Within r2SCAN, a (111) slab of Ta3Cu (Pm-3m) (film 9.3 angstroms in thickness) is found to have a work function of 4.7 eV.
The (100) surface of HfTiN2 (P4/nmm) (7.8 Å film) was studied in SCAN, where its work function equals 3.6 eV.
Within PBEsol, a (11-20) slab of WC-type WN (film 10.0 angstroms in thickness) is found to have a work function of 4.5 eV. As measured, WN (phase not stated) has a work function of 5 eV (capacitor top electrode material).
Within PBEsol, the (111) surface of bcc Fe (Im-3m) (4.0 Å film) is found to have a work function of 4.0 eV. Experiment gives the (111) surface of Fe (Im-3m) a work function of 4.81 eV ((111) face).